{"compound": "Sr2GaTaO6 (strontium gallium tantalate)", "space_group": "P4/mcc", "method": "HSE06@PBE", "calculated bandgap [eV]": 5.1}
{"compound": "TlGaSe2", "space_group": "I4/mcm", "system": "(100) surface, 11.7 Å film", "expt.": "bulk TlGaSe2 (C2/c): band gap = 1.93 eV (indirect)", "method": "LDA", "calculated bandgap [eV]": 0.5}
{"compound": "MoPRu(10-10) surface", "space_group": "P-62m", "system": "15.7 Å film", "expt.": "bulk MoPRu (Co2P type, Pnma): band gap = 0 eV (a metal, no gap)", "method": "PBE", "calculated bandgap [eV]": 0.0}
{"compound": "α-zirconium monosilicide", "space_group": "Pnma", "expt.": "band gap = 0 eV (B27, metallic, no gap)", "method": "AM05", "calculated bandgap [eV]": 0.0}
{"compound": "PtRu2", "space_group": "Immm", "method": "r²SCAN", "calculated bandgap [eV]": 0.0}
{"compound": "CdI2-type hafnium diselenide", "expt.": "band gap = 1.13 eV (CdI2 type, indirect, optical absorption)", "method": "HSE06", "calculated bandgap [eV]": 0.9}
{"compound": "Y2O3 (yttrium oxide)", "space_group": "R-3c", "system": "(0001) surface plane, 10.0 Å film", "expt.": "bulk Y2O3 (Ia-3): band gap = 5.6 eV (approximate value)", "method": "PBE0@PBE", "calculated bandgap [eV]": 4.5}
{"compound": "akimotoite (MgSiO3)", "space_group": "R-3", "system": "(11-20) surface, 4.7 Å film", "expt.": "bulk MgSiO3 (enstatite, Pbca): band gap = 8.8 eV (300 K, normal-incidence specular reflectance)", "method": "optB88-vdW", "calculated bandgap [eV]": 3.9}
{"compound": "Ag3CuI4", "space_group": "P-43m", "method": "PBEsol0", "remark": "doubtful: the pseudopotential, basis or grid may have caused an error", "calculated bandgap [eV]": 2.7}
{"compound": "Cu2NbTi(100) surface", "space_group": "P2/m", "system": "9.6 Å film", "method": "PBE", "calculated bandgap [eV]": 0.0}
{"compound": "1H-AlCaSi(11-20) surface", "system": "12.6 Å film", "expt.": "bulk AlCaSi (P-6m2): band gap = 0 eV (a metal, no gap)", "method": "r²SCAN", "calculated bandgap [eV]": 0.0}
{"compound": "CdZn2S2Se", "space_group": "Imm2", "system": "(100) surface, 3.9 Å film", "method": "HSE06@PBE", "calculated bandgap [eV]": 3.3}